Compound, Symmetry, System, Method, Computed energy gap [eV], experimental value
rhombohedral titanium disulfide, #166, pressure: 1 GPa, LDA, 0.00, "TiS2 (P-3m1): band gap 0.3 eV (give or take 0.1, an indirect gap, at an unstated temperature, by angle-resolved photoemission, on a nearly stoichiometric sample)"
Lu2SiSe, R-3m, on the lattice of Sc2SiSe, optB86b-vdW, 0.00, -
orthorhombic AgCd₂GaS₄, #31, under uniaxial strain of -2.4% in the [001] direction, HSE12s, 2.44, "unstrained AgCd2GaS4 (orthorhombic, Pmn21): optical gap 2.15 eV (300 K)"
monoclinic MgGa₂HfN₄, #10, -, LAK, 2.30, -
C8H6Br4, P-1, at 6 GPa, r2SCAN+rVV10+SOC, 2.98, -
trigonal SnGeO₃, #162, -, HSE06, 2.17, -
orthorhombic PbSiGe₂, #25, -, sX-LDA, 0.00, -
trigonal sulfur, #154, pressure: 0.5 GPa, r2SCAN+D3(BJ), 2.16, S (Fddd) at ambient pressure: band gap 2.5 eV
trigonal InGeP, #156, cell parameters taken from AlGeP, HSE06, 1.40, -
rhombohedral PbCdSTe, #160, -, M06-2X, 3.16, -
trigonal Mg₂SiS₄, #164, under uniaxial strain of +2% in the [112̄0] direction, PBE0, 4.04, -
rhombohedral Ca₆W₂N₆O, #148, -, PBEsol, 1.19, -